Simulation summary

HSE06@PBE gives Sr2SnZrO6 (Fm-3m) a calculated smallest direct gap of 5.896 eV.
GW (G0W0@PBEsol) predicts that Ga2AlSb3 (I-4m2) has a calculated smallest direct gap of 1.035 eV.
GW (G0W0@LDA) gives MgO (Fm-3m) a calculated smallest direct gap of 7.151 eV. Experimentally, MgO (Fm-3m) has a band gap of 7.7 eV (rock salt).
PBE gives In2TaVO8 (Amm2) (+2.4% uniaxial strain along [010], other dimensions held) a calculated smallest direct gap of 3.250 eV.
WC gives Ga5AlP4As2 (P3m1) (+1.6% uniaxial strain along [11-20]) a calculated smallest direct gap of 0.664 eV.
HSE06@PBE predicts that NaCl-type calcium selenide has a calculated smallest direct gap of 4.146 eV. In experiments on CaSe (Fm-3m), the smallest direct gap is 4.9 eV.
revPBE+D3(BJ) predicts that a sheet of MgCdCl4 (+0.75% biaxial strain in its plane) has a calculated smallest direct gap of 4.541 eV.
PBE0 gives K2BaSi4 (Ima2) a calculated smallest direct gap of 2.436 eV.
SCAN predicts that Mg4HfSiO8 (C2/m) (+2% uniaxial strain along [010], other dimensions held) has a calculated smallest direct gap of 4.060 eV.
rSCAN gives Sn2PbSeTe2 (P3m1) a calculated smallest direct gap of 0.387 eV.
PW91 gives rhombohedral AlBiO3 a calculated smallest direct gap of 3.038 eV.
PBE predicts that rutile GeO2 (P42/mnm) has a calculated smallest direct gap of 1.784 eV. As measured, it has a band gap of 4.68 eV (rutile).